Crystal  Symmetry  Case  Functional  Remark  Theoretical band gap [eV]  expt.
CrVO4-type FePO4  -  AFM stacking of FM (001) layers  HSE06 hybrid DFT  -  3.25  -
beta-MoGe2  I4/mmm  biaxially strained by +0.5% in the (001) plane  r2SCAN+rVV10  -  0.00  unstrained MoGe2 (phase not stated): band gap 0 eV (metallic, no gap)
ZrOSe  P4/nmm  -  HSEsol  -  1.19  -
MgMoO4  I41/amd  constrained to the MgCrO4 lattice  HSE06 hybrid DFT  -  4.98  unstrained MgMoO4 (C2/m): band gap 4.97 eV (single crystal, optical absorption edge)
Bi2FeAlO6  R3  [1-100]–[0001] shear strain: +2.25%  HSE06 hybrid DFT  doubtful: the step to a band edge, which was taken from another method's bands, may not hold here  3.20  -
Li3SeS2  P4/mmm  at 20 GPa  revPBE+D3(BJ)  -  0.00  -
ordered Ge0.2Si0.8C  I-4  -3% strain along the [110] axis, no transverse cell relaxation  DFT-LDA  -  1.16  -
ordered Hf0.75Zr0.25O2  Amm2  biaxially strained by +0.8% in the (100) plane  GLLB-SC  -  7.66  -
HgS  P63mc  +2% uniaxial strain along [11-20], other dimensions held  PW91  -  0.00  unstrained HgS (α (cinnabar), P3121): band gap 2.03 eV (298 K, direct)
Sn2ZrPtS4Se4  -  sheet, +0.75% uniaxial strain in its plane, at right angles to a shortest lattice vector  DFT (PBEsol)  -  0.58  -
PtBi  Pm-3m  -  DFT (PBE)  -  0.00  PtBi (B8_1, P63/mmc): band gap 0 eV (a metal, no gap)
Au4MnO4  I-42m  uniaxial [001] strain of +1.5%  PBE+rVV10L  -  0.00  -
Pt2Pd2GeSi3  Pm  uniaxial [001] strain of +3%  LAK  -  0.00  -
AlGa2BN4  Cm  under 5 GPa  HSE06@PBE  -  4.31  -
Cs3CuS  P63/mmc  constrained to the Cs3AgS lattice  DFT (PBE)  -  1.71  -
GeBi2Sb2Se7  P3m1  -  HSEsol  doubtful: the step to a band edge, which was taken from another method's bands, may not hold here  0.38  -
Zr3TiO6Se2  Pm  -  HSE06 hybrid DFT  -  1.95  -
InScN2  P3m1  at 9 GPa  GLLB-SC  -  1.32  -
ordered Sc0.5Ga0.5N  R-3m  constrained to the ScInN2 lattice  DFT (PBE)  -  0.75  -
MnS  R-3m  -  DFT (PBEsol)  -  0.35  -
YSc2In3N6  P3m1  -  DFT-LDA  -  1.06  -
MgCdSn2O6  R3  at 4 GPa  revPBE  -  1.83  -
W2Mo2S3Se5  Pm  -  GFN1-xTB (tight binding)  -  1.28  -
β-GaS  P63/mmc  -  r2SCAN+D4  -  1.84  band gap 2.59 eV (hexagonal, indirect)